Calculated properties

With r²SCAN, we obtain for monoclinic AsO5ScSr in C2/c a bulk modulus of 98 GPa.
Calculations on monoclinic C3MoTi2W in Cm with r²SCAN yield a bulk modulus of 249 GPa.
Calculations on VNiRuGe in I-4m2 with r²SCAN yield a bulk modulus of 231 GPa.
Calculations on tetragonal FeTa6V in I4/mmm with r²SCAN yield a bulk modulus of 186 GPa.
Calculations on orthorhombic MgPdZn2 in Pmmn with r²SCAN yield a bulk modulus of 101 GPa.
Calculations on triclinic Cr2O8Sr3Y in P1 with r2SCAN+U yield a bulk modulus of 140 GPa.
Calculations on hexagonal Al3FeSc3Si2 in P-62m with r²SCAN yield a bulk modulus of 108 GPa.
Calculations on orthorhombic B3BiO6 in Pca21 with r²SCAN yield a bulk modulus of 149 GPa. In the lab, B3BiO6 (C2) shows a bulk modulus of 38 GPa (high-pressure powder XRD).
Calculations on BaAlSiH in P3m1 with r²SCAN yield a bulk modulus of 53 GPa.
Calculations on hexagonal AsCaPd in P-6m2 with r²SCAN yield a bulk modulus of 75 GPa.
With r²SCAN, we obtain for monoclinic AgHgPS4 in Pc a bulk modulus of 35 GPa.
Calculations on cubic F19Mg6Sr4 in I23 with r²SCAN yield a bulk modulus of 52 GPa.